Task: estimate the PBEsol result for trigonal La2O2Se (P-3m1) (+2.25% [0001] uniaxial strain) (remark: doubtful).
Answer: electron effective mass 0.82 m_e

Task: estimate the PBE result for B2 PdBe (Pm-3m).
Answer: volume per atom 11.3 Å3/atom
In the lab, it shows a volume of 11.13 Å³/atom (diffraction).